{"formula": "zinc germanium dinitride (ZnGeN2)", "sg": "P3m1", "case": "cell parameters taken from ZnSiN2", "experiment": "unstrained ZnGeN2 (Pna21): highest zone-centre phonon 785.9 cm⁻¹ (single crystal, polarized micro-Raman)", "xc": "PET-OMAD-S+D3(BJ) (machine-learned potential)", "remark": "without LO-TO splitting", "highest phonon wavenumber at q = 0 (without LO–TO splitting) [1/cm]": 870}
{"formula": "Cu2Mn2AsSb", "sg": "P21/m", "xc": "SevenNet-0 (machine-learned potential)", "remark": "without LO-TO splitting", "highest phonon wavenumber at q = 0 (without LO–TO splitting) [1/cm]": 220}
{"formula": "InGa3Al2N6", "sg": "P-4m2", "case": "under biaxial strain of -1.5% in the (110) plane", "xc": "GGA-PBE", "remark": "without LO-TO splitting", "highest phonon wavenumber at q = 0 (without LO–TO splitting) [1/cm]": 756}
{"formula": "In2GaAlSb4", "sg": "P-4m2", "xc": "r²SCAN", "remark": "without LO-TO splitting", "highest phonon wavenumber at q = 0 (without LO–TO splitting) [1/cm]": 316}
{"formula": "chromic chloride (CrCl3)", "sg": "P3212", "xc": "rVV10", "remark": "without LO-TO splitting", "highest phonon wavenumber at q = 0 (without LO–TO splitting) [1/cm]": 369}
{"formula": "AlGaO3", "sg": "R32", "xc": "MACE-MPA-0 (machine-learned potential)", "remark": "without LO-TO splitting", "highest phonon wavenumber at q = 0 (without LO–TO splitting) [1/cm]": 685}
{"formula": "tetradymite-type Sb2SeTe2", "sg": "R-3m", "experiment": "highest zone-centre phonon 168 cm⁻¹ (rhombohedral tetradymite-type, 300 K, polarised micro-Raman)", "xc": "PET-OMAD-S+D3(BJ) (machine-learned potential)", "remark": "without LO-TO splitting", "highest phonon wavenumber at q = 0 (without LO–TO splitting) [1/cm]": 176}
{"formula": "hexagonal molybdenum monophosphide", "case": "under 2.5 GPa", "experiment": "MoP (P-6m2) at ambient pressure: highest zone-centre phonon 409 cm⁻¹ (single crystal, Raman at room temperature)", "xc": "GGA-PBEsol", "remark": "without LO-TO splitting", "highest phonon wavenumber at q = 0 (without LO–TO splitting) [1/cm]": 419}
{"formula": "tetragonal strontium titanium trioxide", "case": "under biaxial strain of -0.75% in the (001) plane", "experiment": "unstrained SrTiO3 (cubic perovskite, Pm-3m): highest zone-centre phonon 546.1 cm⁻¹ (single crystal, 300 K, FTIR reflectivity)", "xc": "PET-OMat-S (machine-learned potential)", "remark": "without LO-TO splitting", "highest phonon wavenumber at q = 0 (without LO–TO splitting) [1/cm]": 799}
{"formula": "K2ClBr", "sg": "R-3m", "case": "-3% biaxial strain in the (0001) plane", "xc": "GGA-PBEsol", "remark": "without LO-TO splitting", "highest phonon wavenumber at q = 0 (without LO–TO splitting) [1/cm]": 156}
{"formula": "L12 AuCu3", "case": "[001] axis strained by +3%, remaining dimensions unchanged", "xc": "AM05", "remark": "without LO-TO splitting", "highest phonon wavenumber at q = 0 (without LO–TO splitting) [1/cm]": 241}
{"formula": "dilithium oxide (Li2O)", "sg": "Pn-3m", "experiment": "Li2O (antifluorite, Fm-3m): highest zone-centre phonon 520 cm⁻¹ (powder, Raman spectroscopy)", "xc": "LDA+U", "remark": "without LO-TO splitting", "highest phonon wavenumber at q = 0 (without LO–TO splitting) [1/cm]": 782}
{"formula": "CoPt", "sg": "Pm-3m", "xc": "PW91", "remark": "without LO-TO splitting", "highest phonon wavenumber at q = 0 (without LO–TO splitting) [1/cm]": 191}
{"formula": "AlNbO4", "sg": "I41/a", "xc": "GGA-PBE", "remark": "without LO-TO splitting", "highest phonon wavenumber at q = 0 (without LO–TO splitting) [1/cm]": 784}
{"formula": "MnFe", "sg": "P4/mmm", "case": "-4.5% biaxial strain in the (100) plane", "xc": "PET-OMat-S (machine-learned potential)", "remark": "without LO-TO splitting", "highest phonon wavenumber at q = 0 (without LO–TO splitting) [1/cm]": 279}
{"formula": "ScSbSeTe2", "case": "two-dimensional (2D) nanosheet", "xc": "GGA-PBEsol", "remark": "without LO-TO splitting", "highest phonon wavenumber at q = 0 (without LO–TO splitting) [1/cm]": 252}
{"formula": "YSc3Al3N7", "sg": "R3m", "xc": "PET-OMAD-S (machine-learned potential)", "remark": "without LO-TO splitting", "highest phonon wavenumber at q = 0 (without LO–TO splitting) [1/cm]": 703}
{"formula": "cubic perovskite rubidium trifluorozincate", "xc": "GGA-PBE", "remark": "without LO-TO splitting", "highest phonon wavenumber at q = 0 (without LO–TO splitting) [1/cm]": 344}
{"formula": "Ca2MgMoO6", "sg": "I4/m", "xc": "GGA-PBE", "remark": "without LO-TO splitting", "highest phonon wavenumber at q = 0 (without LO–TO splitting) [1/cm]": 795}
{"formula": "ordered Sn0.5Si0.5O2", "sg": "Cmmm", "case": "cell parameters taken from TiSiO4", "xc": "DFT-LDA", "remark": "without LO-TO splitting", "highest phonon wavenumber at q = 0 (without LO–TO splitting) [1/cm]": 958}
{"formula": "Pd4Ni3", "sg": "R-3m", "xc": "MEAM (force field)", "remark": "without LO-TO splitting", "highest phonon wavenumber at q = 0 (without LO–TO splitting) [1/cm]": 266}
{"formula": "half-Heusler MgPtSb", "xc": "GGA-PBEsol", "remark": "without LO-TO splitting", "highest phonon wavenumber at q = 0 (without LO–TO splitting) [1/cm]": 241}
{"formula": "LiAuTe", "sg": "P63/mmc", "xc": "GGA-PBEsol", "remark": "without LO-TO splitting", "highest phonon wavenumber at q = 0 (without LO–TO splitting) [1/cm]": 204}
{"formula": "ordered Sn0.2Si0.8C", "sg": "R3m", "xc": "GGA-PBEsol", "remark": "without LO-TO splitting", "highest phonon wavenumber at q = 0 (without LO–TO splitting) [1/cm]": 911}
{"formula": "Mg2LiIr3In2", "sg": "P-4m2", "xc": "MACE-MPA-0 (machine-learned potential)", "remark": "without LO-TO splitting", "highest phonon wavenumber at q = 0 (without LO–TO splitting) [1/cm]": 353}
{"formula": "hexagonal hafnium diboride", "xc": "GGA-PBEsol", "remark": "without LO-TO splitting", "highest phonon wavenumber at q = 0 (without LO–TO splitting) [1/cm]": 827}
{"formula": "Al10P8SbAs", "sg": "Pm", "xc": "GFN1-xTB (tight binding)", "remark": "without LO-TO splitting", "highest phonon wavenumber at q = 0 (without LO–TO splitting) [1/cm]": 442}
{"formula": "WNbS3Se", "sg": "P3m1", "xc": "GFN1-xTB (tight binding)", "remark": "without LO-TO splitting", "highest phonon wavenumber at q = 0 (without LO–TO splitting) [1/cm]": 433}
{"formula": "1T-nickel ditelluride", "sg": "P-3m1", "case": "under biaxial strain of -0.75% in the (10-10) plane", "xc": "PBE+D3(BJ)", "remark": "without LO-TO splitting", "highest phonon wavenumber at q = 0 (without LO–TO splitting) [1/cm]": 225}
{"formula": "WC-type niobium(III) nitride", "case": "(0001) biaxial strain, ε∥ = +2.25%, ε⊥ = 0", "xc": "SevenNet-0 (machine-learned potential)", "remark": "without LO-TO splitting", "highest phonon wavenumber at q = 0 (without LO–TO splitting) [1/cm]": 535}
{"formula": "ZnInAlO4", "sg": "Imma", "xc": "GGA-PBEsol", "remark": "without LO-TO splitting", "highest phonon wavenumber at q = 0 (without LO–TO splitting) [1/cm]": 646}
{"formula": "Sn2GeGa", "sg": "Cm", "xc": "PET-MAD-S 1.6 (machine-learned potential)", "remark": "without LO-TO splitting", "highest phonon wavenumber at q = 0 (without LO–TO splitting) [1/cm]": 166}